Computed values

Calculations on NiCoP (#129) with GGA-PBEsol yield a calculated band-gap energy of 0.00 eV.
With PET-OMat-S (machine-learned potential), we obtain for the (10-10) surface of CdPb₂Te₃ (#164) (11.6 Å film) a γ_surf of 0.24 J m⁻².
Calculations on ZnCo₂V₂ (#127) with HSE (remark: doubtful: it includes the strain energy of another functional's geometry) yield an E_f of 0.14 eV/atom.
Calculations on the (100) surface of Nb7Mo (I4/mmm) (11.5 Å film) with SG4 (remark: doubtful: it includes the strain energy of another functional's geometry) yield a γ_surf of 2.48 J m⁻².
Calculations on AlB2-type MgB2 (P6/mmm) with r²SCAN yield a cell length a of 3.070 Å and a c of 3.506 Å. When it is measured, a = 3.086, c = 3.521 Å (hexagonal).
With vdW-DF-cx, we obtain for the (110) surface of CuZr₄Sc (#123) (4.5 Å film) an electron work function of 3.13 eV.
Calculations on the (101) surface of CuCsF₃ (#127) (6.7 Å film) with GGA-PBEsol yield a calculated band-gap energy of 0.24 eV.
With HSEsol, we obtain for RhTi₂ (#139) a calculated band-gap energy of 0.00 eV. When RhTi2 (phase not stated) is measured, the band gap is 0 eV (a metal, no gap).
Calculations on NaTaOCl4 (C2/m) with MVS (remark: doubtful) yield a reciprocal of the direction-averaged inverse hole effective mass of 1.749 m_e.
Calculations on Pt substituting for W in hexagonal WO3 (P6/mmm) (16.7% Pt) with WC yield a calculated largest gap near E_F of 0.447 eV and a calculated HOMO-LUMO energy gap ΔE_HL of 0.000 eV. In experiments on WO3 (hexagonal, P6/mmm), the band gap is 2.74 eV (nanostructure, UV-vis diffuse reflectance).
With HISS, we obtain for the (010) surface of Ag5Al (Cmmm) (18.1 Å film) (remark: doubtful: it includes the strain energy of another functional's geometry) a γ_surf of 0.93 J m⁻².
Calculations on the (001) surface of CrBaO₄ (#63) (11.9 Å film) with r²SCAN yield an ionization potential (IP) of 7.15 eV.
With TASK, we obtain for Bi₃Sr₃BaLiO₁₂ (#166) a reciprocal of the direction-averaged inverse hole effective mass of 1.289 m_e.
With TASK, we obtain for a neutral Rb interstitial in RbAlS2 (Ama2) (48-atom cell) a calculated largest gap near E_F of 5.409 eV and a calculated HOMO-LUMO energy gap ΔE_HL of 0.000 eV.
With HSE, we obtain for tavorite NiLiSO₄F a calculated largest gap near E_F of 5.655 eV, a calculated HOMO-LUMO energy gap ΔE_HL of 5.655 eV and a maximum spin magnetic moment on a single atom of 1.780 Bohr magnetons.
With DFT-LDA, we obtain for PdTe₅ (#10) a mean density of states in a window of roughly ±0.2 eV centred on E_F of 0.421 states/eV per atom.